Computed values

Compound  Symmetry  System  experiment  Functional  Remark  Result
PtIr2RuW  C2/m, #12  -  -  r2SCAN  -  atomic volume 14.5 Å3/atom
CuLiTe  F-43m, #216  -  -  HSEsol  -  atomic volume 19.7 Å3/atom
InCs5Te4  I222, #23  -  -  HSE06  -  calculated minimum direct band gap 2.53 eV
BeMn6Nb6Ge5  P-62m, #189  -  -  r²SCAN+rVV10  the magnetic order is undecided  total magnetic moment per atom 0.00 μ_B/atom
VZnN2  Pna21, #33  -  -  r²SCANh  -  maximum local magnetic moment 0.84 μ_B; saturation magnetization 0.25 T; min(E_non-FM) − E_FM 22 meV per magnetic atom
(11-21)-oriented PdCoSi surface  P-62m, #189  -  -  r2SCAN  -  surface energy σ 1.57 J/m2
Al2MgB28  P1, #1  -  -  r2SCAN  -  total magnetic moment per atom 0.00 μ_B/atom
BaCs6Cl8  Fm-3m, #225  -  -  r2SCAN  -  total magnetic moment per atom 0.00 μ_B/atom
V2ZrSc6YLi2N11  Pm, #6  -  -  r2SCAN  -  atomic volume 10.9 Å3/atom
Sn2Ga2O5  Pnma, #62  -  -  r²SCAN+rVV10  -  mass density 6.36 g/cm³; decomposition energy ΔE_d (compound minus competing phases) 296 meV/atom; cohesive energy (E_coh) 4.58 eV/atom
Pd2CoSe2  Ibam, #72  -  -  PBEsol  -  formation energy -0.33 eV/atom
Co2Fe4Li5As6  P2, #3  double counting: fixed, bands: pbesol, kelvin: 600  -  PBEsol+DMFT at 600 K with a fixed double counting, paramagnetic  -  PM-state E_gap (DMFT) 0.0 eV; DMFT mass renormalization 2.50; γ_DMFT per f.u. 59.9 mJ/(mol K²); largest persistent on-site moment along one axis in the paramagnetic DMFT solution 1.25 μ_B; largest DMFT instantaneous local moment m_inst along the spin quantisation axis 2.14 μ_B
Ti2CdSe4  Fd-3m, #227  -  -  r2SCAN  -  bulk modulus K 69 GPa
Ba2CoFe2O7  P-421m  -  -  r²SCAN+U  -  magnetization allowing for noncollinear spins 0.17 T; net magnetization per magnetic atom after relaxation of the spin directions 0.97 μ_B
CrNdOTe  P4/nmm, #129  -  -  HSE06  4f levels left out  calculated bandgap energy 1.62 eV
AgCu2AsO4  C2/c  compare: mixture  -  BEEF-vdW  relaxed again to an a axis 11% longer than its try's  E_f (BEEF-vdW) -0.727 eV/atom; BEEF-vdW ensemble standard deviation of the formation energy 0.144 eV/atom; ensemble uncertainty of the reaction energy for formation from the competing phases 49 meV/atom; fraction of the ensemble in which it is lower in energy than the mixture of competing phases 62 %
FePdSnGeS4  Pc  -  -  r²SCAN+rVV10  -  atomic volume 19.6 Å3/atom
HgPt  P6/mmm, #191  -  HgPt (P4/mmm): formation enthalpy = -18.4 kJ/mol (quoted)  r2SCAN  -  formation energy -0.12 eV/atom
Al2BeLiSb3  P63, #173  -  -  r2SCAN  -  atomic volume 24.1 Å3/atom
MgNaPS4  I-4, #82  -  -  r²SCAN+rVV10  -  bulk modulus K 28 GPa
GaNiF5  C2221, #20  -  -  r²SCAN+U  -  atomic volume 11.0 Å3/atom
Rh3TaGe3  P1, #1  -  -  r2SCAN  -  total magnetic moment per atom 0.00 μ_B/atom
WSc2MgO4N2  P1, #1  -  -  r2SCAN  -  mass density 5.68 g/cm³; decomposition energy ΔE_d (compound minus competing phases) 109 meV/atom; cohesive energy (E_coh) 6.42 eV/atom
InSiPS2  P63mc, #186  -  -  r²SCAN+rVV10  -  formation energy -0.53 eV/atom
ScPS4  P-1  -  -  HSE06  -  calculated bandgap energy 2.73 eV
Zn2GaO6N  P-3, #147  -  -  r²SCAN+rVV10  -  atomic volume 12.0 Å3/atom
VLa2N3  Immm, #71  -  -  r2SCAN  -  total magnetic moment per atom 0.00 μ_B/atom
HgCuBa2O4  P4/mmm, #123  -  -  a test of r²SCAN's magnetic order (no splitting calculated)  -  average altermagnetic splitting ⟨ΔE⟩ from HSE06 0.000 eV
In2PdSe4  P21/c, #14  -  -  r²SCAN+rVV10  -  formation energy -0.58 eV/atom
rhombohedral Sb  R-3m, #166  -  volume = 30.20 Å³/atom (diffraction)  r²SCAN+D4  -  atomic volume 30.8 Å3/atom
K4SeSCO3  P3m1, #156  -  -  an optimally tuned hybrid (PBE-based)  -  tuned fraction of short-range exact exchange 47.5 %; spread of the Wannier function used for tuning 4.03 Å²
Cu2Mn  P-3m1, #164  -  -  r2SCAN  -  bulk modulus K 124 GPa